{"compound": "rokühnite (H4FeO2Cl2)", "system": "neutral Va(Fe) center, 36-atom host supercell", "method": "HSE03", "calculated largest energy gap near the Fermi level [eV]": 1.101, "calculated highest occupied to lowest unoccupied eigenvalue gap [eV]": 0.185, "net spin magnetisation per cell [μB]": 14, "largest on-site spin moment [μB]": 4.130}
{"compound": "galaxite (MnAl2O4)", "system": "neutral Va(O) center, 56-atom host supercell", "method": "HSE03", "calculated largest energy gap near the Fermi level [eV]": 3.338, "calculated highest occupied to lowest unoccupied eigenvalue gap [eV]": 3.338, "net spin magnetisation per cell [μB]": 0.000, "largest on-site spin moment [μB]": 4.516}
{"compound": "BaTiO3", "space_group": "Cmm2", "system": "+3% biaxial strain in the (110) plane", "method": "GLLB-SC", "calculated largest energy gap near the Fermi level [eV]": 3.655, "calculated highest occupied to lowest unoccupied eigenvalue gap [eV]": 3.655, "observed": "unstrained BaTiO3 (P4mm): band gap = 3.25 eV"}
{"compound": "InGaN2", "space_group": "R3m", "system": "Zn(In) center, sublattice concentration 1/7", "method": "DFT (r2SCAN)", "calculated largest energy gap near the Fermi level [eV]": 0.631, "calculated highest occupied to lowest unoccupied eigenvalue gap [eV]": 0.000, "observed": "In0.5Ga0.5N (alloy, wurtzite, P63mc): band gap = 1.75 eV (film, 295 K, optical absorption)"}
{"compound": "cubic InN", "system": "Ti(In) center, sublattice concentration 1/16", "method": "DFT (r2SCAN)", "calculated largest energy gap near the Fermi level [eV]": 0.284, "calculated highest occupied to lowest unoccupied eigenvalue gap [eV]": 0.000, "observed": "undoped InN (zincblende, F-43m): band gap = 0.61 eV (direct)"}
{"compound": "WMoS2Se2", "space_group": "P3m1", "method": "optB88-vdW", "calculated largest energy gap near the Fermi level [eV]": 0.718, "calculated highest occupied to lowest unoccupied eigenvalue gap [eV]": 0.718, "observed": "WMoS2Se2 (alloy, P63/mmc): optical gap = 1.74 eV (nanostructure, UV-Vis absorbance)"}
{"compound": "SnSiC2", "space_group": "I-42d", "system": "Pb(Sn) center, sublattice concentration 1/8", "method": "DFT (PBE)", "calculated largest energy gap near the Fermi level [eV]": 1.335, "calculated highest occupied to lowest unoccupied eigenvalue gap [eV]": 1.335}
{"compound": "Sc2In3Al3N8", "space_group": "Cm", "system": "neutral In(Al) center (site 3 of 3), 32-atom host supercell", "method": "hybrid DFT (HSE06)", "calculated largest energy gap near the Fermi level [eV]": 2.647, "calculated highest occupied to lowest unoccupied eigenvalue gap [eV]": 2.647}
{"compound": "orthorhombic SiSe2", "space_group": "Ibam", "method": "PBE+D4", "calculated largest energy gap near the Fermi level [eV]": 1.372, "calculated highest occupied to lowest unoccupied eigenvalue gap [eV]": 1.372, "observed": "SiSe2 (phase not stated): band gap = 2.4 eV"}
{"compound": "CdZn4O5", "space_group": "Cm", "system": "neutral Va(O) center (site 3 of 5), 30-atom host supercell", "method": "DFT (PBE)", "calculated largest energy gap near the Fermi level [eV]": 1.472, "calculated highest occupied to lowest unoccupied eigenvalue gap [eV]": 1.472}
{"compound": "HfZrO4", "space_group": "I-4m2", "method": "WC", "calculated largest energy gap near the Fermi level [eV]": 4.028, "calculated highest occupied to lowest unoccupied eigenvalue gap [eV]": 4.028}
{"compound": "GeSi5N8", "space_group": "Pm", "method": "hybrid DFT (HSE06)", "calculated largest energy gap near the Fermi level [eV]": 5.504, "calculated highest occupied to lowest unoccupied eigenvalue gap [eV]": 5.504}
{"compound": "Sn3S2Se4", "space_group": "P3m1", "method": "PBE+D3", "calculated largest energy gap near the Fermi level [eV]": 0.585, "calculated highest occupied to lowest unoccupied eigenvalue gap [eV]": 0.585}
{"compound": "SnSSe", "space_group": "I4_1md", "method": "HSE06@PBE", "calculated largest energy gap near the Fermi level [eV]": 1.246, "calculated highest occupied to lowest unoccupied eigenvalue gap [eV]": 1.246, "observed": "SnSSe (alloy, P-3m1): band gap = 1.59 eV (nanostructure, diffuse reflectance)"}
{"compound": "Zn3GeO4", "space_group": "R3m", "system": "neutral Va(Zn) center (site 1 of 3), 32-atom host supercell", "method": "HSE06@PBE", "remark": "doubtful: the cells may differ in a second way, such as a distortion that only some of them made, so their differences needn't come from the stated change", "calculated largest energy gap near the Fermi level [eV]": 1.979, "calculated highest occupied to lowest unoccupied eigenvalue gap [eV]": 1.979}
{"compound": "GaAl2N3", "space_group": "Cm", "system": "neutral Ga vacancy (site 2 of 2), 24-atom cell", "method": "DFT (PBE)", "calculated largest energy gap near the Fermi level [eV]": 1.889, "calculated highest occupied to lowest unoccupied eigenvalue gap [eV]": 0.093, "observed": "GaAl2N3 (alloy, P63mc): band gap = 4.87 eV (film, optical transmittance and reflectance)"}